Calculated properties

Crystal & Symmetry & Theory & Volume [Å³/atom] & measured \\
\hline
CaH$_{2}$O$_{2}$ & No. 59 & GGA-PBE & 11 & CaH2O2 (P-3m1): volume 10.84 Å³/atom (83 K, diffraction) \\